First-principles data

- LiCdInSe$_{3}$ in Cm, monoclinic, +2.4% biaxial strain parallel to (001): r²SCAN lattice constant a 14.43 Å, lattice constant b 4.337 Å, lattice constant c 5.852 Å, density 4.718 g/cm³, mean distance to the nearest neighbour 2.581 Å, shortest distance from Se to its first shell of neighbours 2.526 Å
- MgZn$_{2}$O$_{3}$ in Cc, monoclinic: r²SCAN lattice constant a 5.576 Å, lattice constant b 9.649 Å, lattice constant c 5.587 Å, density 4.763 g/cm³, mean distance to the nearest neighbour 1.965 Å, β of the conventional cell 109.6 °
- BeHg$_{4}$Se$_{5}$ in I-4, tetragonal: r²SCAN lattice constant a 9.395 Å, lattice constant c 5.987 Å, density 7.581 g/cm³, mean distance to the nearest neighbour 2.458 Å
- Ba$_{2}$AlNbO$_{6}$ in Fm-3m, cubic, at p = 6 GPa: r²SCAN lattice constant a 7.892 Å, density 6.630 g/cm³, mean distance to the nearest neighbour 2.121 Å, shortest distance from Al to its first shell of neighbours 1.947 Å, longest distance from Al to its first shell of neighbours 1.947 Å, change in volume -3.133 %
- Y$_{3}$CuSnS$_{7}$ in P6$_{3}$, hexagonal, +3% biaxial strain parallel to (0001): r²SCAN lattice constant a 10.03 Å, lattice constant c 6.010 Å, density 4.272 g/cm³, mean distance to the nearest neighbour 2.427 Å, shortest distance from Cu to its first shell of neighbours 2.235 Å, longest distance from Cu to its first shell of neighbours 2.235 Å [expt.: unstrained Y3CuSnS7 (hexagonal, P63): a = 9.67 Å, density = 4.468 g/cm³ (calculated from X-ray cell)]
- GaAl2P3 in P3m1, -1.6% uniaxial strain along [0001]: r²SCAN lattice constant a 3.877 Å, lattice constant c 9.312 Å, density 2.967 g/cm³, mean distance to the nearest neighbour 2.347 Å, shortest distance from Al to its first shell of neighbours 2.344 Å, longest distance from Al to its first shell of neighbours 2.363 Å
- AgGaSnS$_{4}$ in I-4, tetragonal: r²SCAN lattice constant a 5.775 Å, lattice constant c 10.19 Å, density 4.148 g/cm³, mean distance to the nearest neighbour 2.343 Å
- HfTi4S10 in C2/m: r²SCAN+rVV10 lattice constant a 21.32 Å, lattice constant b 3.464 Å, lattice constant c 8.324 Å, density 3.834 g/cm³, mean distance to the nearest neighbour 2.426 Å, β of the conventional cell 103.3 °
- LuCuSn in P6$_{3}$mc, hexagonal: r²SCAN lattice constant a 4.457 Å, lattice constant c 7.114 Å, density 9.692 g/cm³, mean distance to the nearest neighbour 2.727 Å [expt.: a = 4.464, c = 7.09 Å (powder and single-crystal XRD)]
- Cs2AgAs in Cmcm: r²SCAN lattice constant a 11.18 Å, lattice constant b 8.186 Å, lattice constant c 6.465 Å, density 5.036 g/cm³, mean distance to the nearest neighbour 3.154 Å, shortest distance from Ag to its first shell of neighbours 2.541 Å
- YScAlN3 in P3m1, +1.6% uniaxial strain along [1-100]: r²SCAN lattice constant a 3.227 Å, lattice constant c 7.746 Å, density 4.878 g/cm³, mean distance to the nearest neighbour 2.210 Å, shortest distance from N to its first shell of neighbours 2.133 Å, longest distance from N to its first shell of neighbours 2.372 Å
- Sb$_{2}$O$_{5}$ in Fdd2, orthorhombic: r²SCAN lattice constant a 9.027 Å, lattice constant b 18.26 Å, density 5.313 g/cm³, mean distance to the nearest neighbour 1.913 Å, shortest distance from Sb to its first shell of neighbours 1.905 Å, longest distance from Sb to its first shell of neighbours 1.978 Å [expt.: Sb2O5 (C2/c): density = 6.7 g/cm³]
- MnCuZn$_{6}$ in P4/mmm, tetragonal, -2% biaxial strain parallel to (001): r²SCAN lattice constant a 3.881 Å, lattice constant c 7.199 Å, density 7.820 g/cm³, mean distance to the nearest neighbour 2.631 Å, shortest distance from Zn to its first shell of neighbours 2.615 Å, longest distance from Zn to its first shell of neighbours 2.745 Å
- Pt$_{3}$TeSe$_{5}$ in P3m1, trigonal: r²SCAN+D3(BJ) lattice constant a 3.790 Å, lattice constant c 15.50 Å, density 9.545 g/cm³, mean distance to the nearest neighbour 2.543 Å
- chalcopyrite CuAlS$_{2}$, -3% biaxial strain parallel to (110): HSE lattice constant a 5.330 Å, lattice constant c 10.16 Å, density 3.563 g/cm³, mean distance to the nearest neighbour 2.249 Å, shortest distance from Al to its first shell of neighbours 2.233 Å, longest distance from Al to its first shell of neighbours 2.251 Å [expt.: unstrained CuAlS2 (chalcopyrite, I-42d): a = 5.333, c = 10.435 Å (single crystal, X-ray powder diffraction), density = 3.47 g/cm³]
- Sc$_{2}$InAlN$_{4}$ in Cmmm, orthorhombic, -3% biaxial strain parallel to (100): r²SCAN lattice constant a 6.400 Å, lattice constant b 8.664 Å, lattice constant c 3.035 Å, density 5.678 g/cm³, mean distance to the nearest neighbour 2.127 Å, shortest distance from Sc to its first shell of neighbours 2.173 Å